Calculated properties

vdW-DF3-opt2 gives KAlSTe (I212121) (remark: doubtful: it includes the strain energy of another functional's geometry) a formation energy per atom of -1.05 eV atom⁻¹.

MACE-MPA-0 (machine-learned potential) predicts that Ta3Bi4LiO14 (C2/c) has a formation energy per atom of -2.31 eV atom⁻¹.

PBEsol predicts that VTi3O8 (C222) ((100) in-plane biaxial strain of -2.25%, no out-of-plane cell relaxation) has a DOS near EF (about ±0.4 eV) of 0.321 states/eV per atom, a spin polarisation in the vicinity of the Fermi level of 75.88 %, a largest on-site spin moment of 0.797 Bohr magnetons, a total energy per atom referenced to zero strain of 15.44 meV/atom and an average in-plane normal stress (+ tensile, − compressive) of -9.731 GPa.

r²SCAN+rVV10 predicts that LiNbO3-type MgTiO3 (R3c) has an atomic volume of 10.1 Å3/atom. In the lab, MgTiO3 (R-3) shows a volume of 10.26 Å³/atom (diffraction).

HSE06 gives Cd6S5Te (R3) an effective mass of electrons of 0.16 mₑ.

PBEsol predicts that FeAcNaH6 (P3m1) (remark: without LO-TO splitting) has a top zone-centre optical mode of 1695 1/cm.

HSE06 gives MgCd3Zn2Se6 (Cm) (-1.5% biaxial strain in the (001) plane, other dimensions held) a theoretical E_gap of 2.04 eV.

SevenNet-0 (machine-learned potential) gives Au3FeTi4 (P4/mmm) ((110) in-plane biaxial strain of +1.5%, no out-of-plane cell relaxation) a total energy per atom referenced to zero strain of 5.772 meV/atom and an average in-plane normal stress (+ tensile, − compressive) of 3.603 GPa.